DFT results

When CdI2-type RhTe₂ (+1.2% biaxial strain in the (0001) plane) is calculated with PET-MAD-S 1.6 (machine-learned potential) (remark: without LO-TO splitting), the maximum zone-center phonon frequency (no LO-TO splitting) is 177 cm⁻¹.

When monoclinic SnAgAl₃ [Cm] is calculated with DFT (PBE) (remark: without LO-TO splitting), the maximum zone-center phonon frequency (no LO-TO splitting) is 316 cm⁻¹.

When cubic TiSi₂ [Fm-3m] is calculated with r2SCAN meta-GGA (remark: without LO-TO splitting), the maximum zone-center phonon frequency (no LO-TO splitting) is 314 cm⁻¹.

When orthorhombic Hf₃Ge₃N₈ [Imm2] is calculated with r²SCAN+D3(BJ)-ATM (remark: without LO-TO splitting), the maximum zone-center phonon frequency (no LO-TO splitting) is 887 cm⁻¹.

When CsCl-type AlRu (at 12 GPa) is calculated with PET-MAD-S 1.6 (machine-learned potential) (remark: without LO-TO splitting), the maximum zone-center phonon frequency (no LO-TO splitting) is 357 cm⁻¹.

We ran GFN1-xTB (tight binding) on rhombohedral ordered In₀.₂₅Ga₀.₂₅Al₀.₅P [R3m] (-2% biaxial strain in the (0001) plane) (remark: without LO-TO splitting) and found that its maximum zone-center phonon frequency (no LO-TO splitting) is 414 cm⁻¹.

We ran MACE-MPA-0 (machine-learned potential) on a free-standing 2D crystal of FeBr₂ (+2% biaxial strain in its plane) (remark: without LO-TO splitting) and found that its maximum zone-center phonon frequency (no LO-TO splitting) is 191 cm⁻¹.

When orthorhombic ordered Sr₀.₅Ca₀.₅HfO₃ [Imm2] is calculated with DFT-LDA (remark: without LO-TO splitting), the maximum zone-center phonon frequency (no LO-TO splitting) is 834 cm⁻¹.

When 15R-SiC is calculated with DFT (PBE) (remark: without LO-TO splitting), the maximum zone-center phonon frequency (no LO-TO splitting) is 911 cm⁻¹. Measurements on SiC (R3m) find a highest zone-centre phonon of 965 cm⁻¹ (15R, Raman).

When orthorhombic CaBaNI [Pmm2] is calculated with PET-OMAD-S (machine-learned potential) (remark: without LO-TO splitting), the maximum zone-center phonon frequency (no LO-TO splitting) is 415 cm⁻¹.

When orthorhombic MoZr₂TaB₈ [Pmmm] is calculated with PET-OMat-S (machine-learned potential) (remark: without LO-TO splitting), the maximum zone-center phonon frequency (no LO-TO splitting) is 773 cm⁻¹.

When NaCl-type ZrP (at 5 GPa) is calculated with r2SCAN meta-GGA (remark: without LO-TO splitting), the maximum zone-center phonon frequency (no LO-TO splitting) is 334 cm⁻¹.

When monoclinic Sn₆C₅ [C2/m] is calculated with PET-OMat-S (machine-learned potential) (remark: without LO-TO splitting), the maximum zone-center phonon frequency (no LO-TO splitting) is 467 cm⁻¹.

When A15 V₃Si (+1% biaxial strain in the (111) plane) is calculated with DFT (PBEsol) (remark: without LO-TO splitting), the maximum zone-center phonon frequency (no LO-TO splitting) is 350 cm⁻¹.

We ran WC on rock salt NbN (remark: without LO-TO splitting) and found that its maximum zone-center phonon frequency (no LO-TO splitting) is 401 cm⁻¹.

We ran MACE-MPA-0 (machine-learned potential) on cubic Ag2O [Pn-3m] (remark: without LO-TO splitting) and found that its maximum zone-center phonon frequency (no LO-TO splitting) is 479 cm⁻¹. Experimentally, it has a highest zone-centre phonon of 540 cm⁻¹ (powder, 300 K, far-infrared absorption).

When trigonal Bi₂SrO₆ [P-31m] is calculated with BLYP (remark: without LO-TO splitting), the maximum zone-center phonon frequency (no LO-TO splitting) is 499 cm⁻¹.

We ran PET-OMat-S (machine-learned potential) on Cs2HfZrBr6 [P-3m1] (remark: without LO-TO splitting) and found that its maximum zone-center phonon frequency (no LO-TO splitting) is 192 cm⁻¹.

When hexagonal TiCuN₂ [P6₃/mmc] is calculated with PET-OMat-S (machine-learned potential) (remark: without LO-TO splitting), the maximum zone-center phonon frequency (no LO-TO splitting) is 498 cm⁻¹.

When orthorhombic WNa₂O₄ [Cmcm] is calculated with DFT (PBE) (remark: doubtful; without LO-TO splitting), the maximum zone-center phonon frequency (no LO-TO splitting) is 918 cm⁻¹. In the lab, WNa2O4 (cubic spinel, Fd-3m) shows a highest zone-centre phonon of 925 cm⁻¹ (powder, 300 K, Raman spectroscopy).

We ran revPBE on trigonal GeSi₂ [P3m1] (remark: without LO-TO splitting) and found that its maximum zone-center phonon frequency (no LO-TO splitting) is 468 cm⁻¹.

We ran MACE-MPA-0 (machine-learned potential) on tetragonal AlCoNiTi [P4mm] (remark: without LO-TO splitting) and found that its maximum zone-center phonon frequency (no LO-TO splitting) is 358 cm⁻¹.

When monoclinic Nb₅TaHfN₇ [Cm] is calculated with MACE-MPA-0 (machine-learned potential) (remark: without LO-TO splitting), the maximum zone-center phonon frequency (no LO-TO splitting) is 587 cm⁻¹.

When Na2LiOs2O6 [R-3] is calculated with MACE-MPA-0 (machine-learned potential) (remark: doubtful: it relaxed to a cell whose proportions differ from the given one's by over 8%; without LO-TO splitting), the maximum zone-center phonon frequency (no LO-TO splitting) is 535 cm⁻¹.